Calculated properties

BeZn3Se2Te2 in Pmm2, at 1.5 GPa by r²SCAN (remark: without LO-TO splitting) -> maximum zone-center phonon frequency (no LO-TO splitting) 487 1/cm
ordered Hg0.375Zn0.625S0.625Se0.375 in P3m1 by PET-MAD-S 1.6 (machine-learned potential) (remark: without LO-TO splitting) -> maximum zone-center phonon frequency (no LO-TO splitting) 321 1/cm
ThTeF2 in Pmmn, -0.8% uniaxial strain along [001] by PET-OMat-S (machine-learned potential) (remark: without LO-TO splitting) -> maximum zone-center phonon frequency (no LO-TO splitting) 366 1/cm
BiNbO4 in C2/c, +1% biaxial strain in the (001) plane by GGA-PBEsol (remark: without LO-TO splitting) -> maximum zone-center phonon frequency (no LO-TO splitting) 740 1/cm [observed: unstrained BiNbO4 (Pnna): highest zone-centre phonon = 894 cm⁻¹ (powder, Raman scattering at room temperature)]